DFT results

Crystal & Space group & Case & measured & Functional & Remark & Result \\
\hline
the reaction RhCp(CO)2* → Rh(CO)2* + (Cp)* on Rh(111) precovered with 1.3 (Cp) per nm² & - & 1.57 nm² cell & - & optB88-vdW//rev-vdW-DF2 & the same calculation in rev-vdW-DF2 missed its lab check on clean surfaces' barriers; DFT didn't follow the whole path; the clean surface's value is doubtful & change in transition-state energy from the clean surface, with both energies relative to the gas -0.02 eV \\
Cl-covered Si(001)-2×1 & - & reaction SiH4(g) + Cl* → SiH3* + HCl(g) (exchange with a surface group; the two bonds swap partners) at a surface Si atom, 2.36 nm² cell & - & RPBE//r2SCAN+rVV10 & not checked against measurements; includes a rearrangement after desorption; other bonds change too & E_a,overall incl. desorption (largest energy increase from any state to a later one) 2.63 eV \\
monoclinic Hf₀.₅Zr₀.₅O₂ (P21/c) alloyed with Ti at 6.25% of the metal sites & - & epitaxially strained to the (001) plane of the polar phase at -3% biaxial strain, in its own lowest-energy orientation, single Hf₁₅Zr₁₅Ti₂O₆₄ SQS & - & r2SCAN+rVV10 & - & angle between the a and c axes of the monoclinic cell (β) 97.6 degrees; crystal volume per cation-sublattice site 32.98 Å^3; average in-plane normal stress, (σ_1 + σ_2)/2, tension positive -14.2 GPa \\
the reaction SiHBr* → SiH* + Br* on Si/Ti-terminated C54-TiSi2(131) (axes a < b < c) & - & - & - & harmonic transition-state theory on rev-vdW-DF2 & this method missed its lab check on barriers & log10 k_fwd (s⁻¹) at 200 °C 12.2; log10 k_fwd (s⁻¹) at 300 °C 12.3; log10 k_fwd (s⁻¹) at 400 °C 12.3; log10(k_rev/s⁻¹) at 300 °C, per site at unit coverages 6.4 \\
gas-phase dissociative ionization e⁻ + InBr3(PMe3) → InBr2(PMe3)⁺ + Br + 2 e⁻ & - & - & - & r2SCAN-D4//ωB97X-D3(BJ) & not checked against measurements & reaction threshold energy from thermochemistry at 0 K 9.74 eV \\
D022 TaNi₃ & - & - & - & r2SCAN + Boltzmann transport with electron-phonon scattering & this method missed its lab check & phonon-limited electrical resistivity along a at 295 K 8.71 uOhm cm; ρ_ph along the c axis at 295 K 11.5 uOhm cm; phonon-limited electrical resistivity at 295 K from the direction-averaged conductivity 9.48 uOhm cm; electron mean free path λ at 295 K, from the ρλ product and the phonon-limited resistivity 14.0 nm \\
complexation reaction [WO₂(OH)₂(H₂O)₂] + C₆H₆O ⇌ [WO₂(C₆H₅O)(OH)(H₂O)₂] + H₂O in aqueous medium & - & ligand, in any protonation state: phenolate & - & ωB97M-V/SMD//B3LYP-D4 with 12 explicit outer waters & not checked against measurements, and ωB97M-V/SMD's mean absolute error on binding constants is 1.8 log units & decadic logarithm of K_eq at 25 °C 1.5; standard-state reaction Gibbs free energy (25 °C) -8.5 kJ mol⁻¹ \\
isolated neutral Cu–Sr atom pair & - & lowest electronic state found, unrestricted calculation & - & scalar-relativistic r2SCAN & - & ⟨S²⟩(R = 2 Å) 0.76; ⟨S²⟩(R = 2.2 Å) 0.76; ⟨S²⟩(R = 2.4 Å) 0.76 \\
clean tungsten (110) surface & - & reaction MoO2Cl2 → MoO2Cl* + Cl* at a full inhibitor layer of butylphosphonic acid (bound by BuPO3H2 → PC4H10O3* + ½ H2; 5.4 per nm²), less one molecule per cell,, 1.48 nm² of surface per supercell & - & r2SCAN+rVV10 & not checked against measurements; the inhibitors move aside, over an unknown barrier; the reference layer relaxed to a lower form; the top may be a constrained point on the way into the layer & E_TS relative to the separated reactants -0.70 eV \\
hydroxylated α-Al₂O₃(0001) surface with 15.3 bridging OH groups per nm² & - & N atom (in C3H8HfN; bonded to 2 C and Hf) of the adsorbed product of the step O-H* + (O)2Hf(NEtMe)2* → (O)3Hf(NEtMe)* + HNEtMe (earlier: Hf(NEtMe)4 binds at O-H and loses NEtMe as HNEtMe, then the grafted group loses NEtMe as HNEtMe to another O-H), surface coverage 0.73 nm⁻² & - & r2SCAN on r2SCAN+rVV10 geometries & the product may have lower forms & net Bader charge of the nitrogen atom in the ground state -1.34 e; Bader charge of N with the core hole (hole charge included) -1.22 e; adsorbate's uptake of Bader electrons in response to core ionisation (overstates the charge transfer) 0.23 \\
gas-phase reaction RuH2(CO)4 → RuH2(CO)3 + CO & - & - & - & ωB97M(2)//PBE0-D3(BJ) & this method missed its lab check & enthalpy of bond dissociation at 298 K 163.8 kJ mol⁻¹ \\
the reaction BH2Br* → BHBr* + H* on Mo(110) & - & - & - & optB88-vdW//rev-vdW-DF2 & the same calculation in rev-vdW-DF2 missed its lab check & barrier height from the adsorbed reactant to the transition state 0.58 eV; transition-state energy referenced to the vapour-phase reactant -2.24 eV \\
indium(III) antimonide (InSb) & F4̄3m & under [100] uniaxial tensile stress & - & DFT-r2SCAN & - & effective elastic modulus of the slowest sound wave at tensile strain ε = 27.5% 1.8 GPa \\
β-trisilicon tetranitride & - & Mn_Si, charge -1, spin 2, about Cs symmetry, nucleus: Si with 4 N at 1.67 to 1.75 Å, 3.08 Å from the atom with the most spin, mean of 4 alike & - & DD-PBE0 on HSE06 geometries & the isotropic part lacks core polarization & isotropic ²⁹Si hyperfine parameter A_iso -4.36 MHz; anisotropic ²⁹Si hyperfine constant b (A∥ = a + 2b) -0.56 MHz \\
SiFI₃ surface species on a Mo₃Si(110) slab with silicon termination & - & - & - & rev-vdW-DF2 & some starts fell apart, so it may be short-lived & change in zero-point energy upon adsorption -0.01 eV; Bader charge on the adsorbate (net) -0.57 e; work function shift on adsorption at 1 adsorbate per 1.35 nm² 0.24 eV; ω_max of the adsorbate (harmonic) 792 cm^-1 \\
tolbachite (cupric chloride) & - & - & ordered moment 0.5 μB (monoclinic layered, for Cu, 2 K, neutron powder diffraction) & optB88-vdW//rev-vdW-DF2 & open d shells are described poorly without a U; only collinear orders in a small cell were searched & total magnetization per formula unit 0.99 μ_B; largest atomic magnetic moment 0.51 μ_B \\